Within DFT-PBEsol, wurtzite HgTe in P63mc (remark: doubtful) is found to have a heat of formation of -0.2 eV/atom. As measured, HgTe (F-43m) has a formation enthalpy of -7.6 kcal/mol (298 K).

ordered Hg0.5Zn0.5Se in P3m1, #156 was studied in DFT-PBEsol (remark: without LO-TO splitting), where its ω_max(Γ) equals 207 cm⁻¹.

A neutral hydrogen interstitial defect (H_i) in AlGaO3 in R32, #155 (40 atoms per supercell, pure elements as reference) was studied in DFT-PBEsol, where its formation enthalpy equals 3.2 eV.

The (11-20) surface of In4GaAs4Sb in R3m (4.3 Å film) was studied in LAK, where its EA equals 3.5 eV.

ruthenium in Fm-3m, #225 was studied in DFT-PBE, where its density of electronic states g(E) within roughly 0.2 eV on either side of the Fermi level equals 1.052 states/eV per atom and its average band velocity magnitude at E_F equals 6.956 10⁵ m/s.

An ultrathin sheet of GeSb2Se2Te2 in R3m, #160 (1-layer) was studied in DFT-r2SCAN (remark: doubtful), where its E_vac − E_VBM equals 4.5 eV.

Within DFT-r2SCAN, a neutral Y vacancy in YSc4N5 in I4/mmm (50-atom cell) is found to have an avg. 1NN radial relaxation around the defect (+ outward, − inward) of 0.123 Å and a displacement d_max of the most displaced host atom of 0.132 Å.

Within DFT-PBEsol, a neutral Cu interstitial in SiGe5N8 in Pm (28-atom cell) is found to have a displacement d_max of the most displaced host atom of 0.477 Å.

Within DFT-PBE, a (100)-oriented BiAlW surface in I4mm, #107 (d_slab = 7.0 Å) is found to have a density of electronic states g(E) within roughly 0.2 eV on either side of the Fermi level of 0.662 states/eV per atom.

a (001)-oriented C11b niobium disilicide surface in I4/mmm, #139 (d_slab = 4.1 Å) was studied in DFT-r2SCAN (remark: doubtful: it includes the strain energy of another functional's geometry), where its surface formation energy equals 2.0 J m⁻².

Within PBE+D3(BJ), a sheet of InGaSSe in P3m1 (2 layers) is found to have a m_e* of 0.17 m_0.

BiSbTe3 in C2/m, #12 was studied in PET-OMAD-S+D3(BJ) (machine-learned potential), where its heat of formation equals -0.2 eV/atom.

Within DFT-PBE, Ga2CaC2 in P2/m, #10 (remark: without LO-TO splitting) is found to have an ω_max(Γ) of 797 cm⁻¹.

Au2P3 in C2/m was studied in SevenNet-l3i5 (machine-learned potential), where its cell volume per atom equals 20 Å³/atom. Measurements on it find a volume of 18.77 Å³/atom (diffraction).

A sheet of Bi2SSeTe in R3m (3 layers) was studied in PBE+D3(BJ), where its energy of cleavage equals 0.5 J m⁻².

a (11-20)-oriented ilmenite cadmium metastannate surface (d_slab = 11.0 Å) was studied in MACE-MPA-0+D3(BJ) (machine-learned potential), where its surface formation energy equals 1.4 J m⁻².

Te5S3 in Pm-3m, #221 was studied in DFT-PBE (remark: doubtful: the cell and its end members may not have kept one structure), where its enthalpy of mixing ΔH_mix with respect to pure Pm-3m tellurium and Pm-3m sulfur equals 9.556 meV atom⁻¹.

Within BLYP, cadmium chromium sulfide in I4_1/amd, #141 is found to have a largest on-site spin moment of 2.803 μB. When CdCr2S4 (normal cubic spinel, Fd-3m) is measured, the ordered moment is 3 μB (single crystal, for Cr, 2 K, SQUID magnetometry).

Within DFT-PBEsol, the (010) surface of W3MoSi8 in Immm (7.8 Å film) is found to have an average nearest-neighbor distance ⟨d_NN⟩ of 2.536 Å, a slab thickness between the outermost nuclei of 6.330 Å and a minimum interatomic distance of 2.522 Å.

Within RPBE, the (100) surface of Ta2Se in P4/nmm (5.0 Å film) is found to have a density of electronic states g(E) within roughly 0.2 eV on either side of the Fermi level of 0.641 states/eV per atom.

A neutral H interstitial in W2GeSi3 in Cmmm (24-atom cell, from the pure elements) was studied in DFT-PBE (remark: doubtful: it includes the strain energy of another functional's geometry), where its formation enthalpy equals 1.5 eV.

Ag substituting for Cd (site 3 of 4) in Cd4SeTe3 in R3m (1 in 16) was studied in DFT-PBEsol, where its theoretical widest gap in the density of states around E_F equals 0.467 eV and its theoretical HOMO-LUMO gap equals 0.000 eV.

Ge2Bi2S2Te3 in Cm was studied in DFT-PBEsol, where its cell volume per atom equals 28 Å³/atom.

An ultrathin sheet of 1T-hafnium disulfide in P-3m1, #164 (3L) was studied in PBE0@PBE, where its theoretical smallest valence-to-conduction band gap at the same k-point equals 3.625 eV.

BiInCs2Br5Cl in I4mm, #107 was studied in DFT-PBE, where its harmonic average of the effective mass of holes over crystal directions equals 0.113 m_0.

GaAlSc4N6 in C2/m, #12 was studied in DFT (LDA) (remark: doubtful: it includes the strain energy of another functional's geometry), where its heat of formation equals -2.1 eV/atom.

A sheet of W2S3Se in Cm (1 layer) was studied in HSE06@PBE, where its EA equals 3.3 eV.

Within PET-MAD-S 1.6+D3(BJ) (machine-learned potential), ordered InAs0.8Sb0.2 in I-4m2, #119 is found to have a single-crystal elastic constant C44 of 32.52 GPa, a ν (Hill average) of 0.312, an estimated Vickers hardness (empirical correlation) of 3.530 GPa, an isotropic aggregate V_P of 3.890 km/s, an aggregate shear-wave velocity V_S of 2.032 km/s and a Debye temperature from elastic constants of 219.8 K.

A neutral oxygen vacancy defect (VO) (4-fold site) in MnInO3 in P6_3/mmc, #194 (30 atoms per supercell, pure elements as reference) was studied in DFT-PBE (remark: not the ground state; doubtful: it includes the strain energy of another functional's geometry), where its formation enthalpy equals 4.0 eV.

HfZr2Ti3N6 in P1 was studied in DFT-r2SCAN, where its density of electronic states g(E) within roughly 0.4 eV on either side of the Fermi level equals 0.389 states/eV per atom.

Within MACE-MPA-0 (machine-learned potential), the (100) surface of TaW in Cmmm (8.1 Å film) is found to have a surface formation energy of 3.2 J m⁻².

Within DFT-PBE, the (100) surface of MgZn4S5 in I-4 (12.8 Å film) is found to have a theoretical smallest valence-to-conduction band gap at the same k-point of 1.717 eV.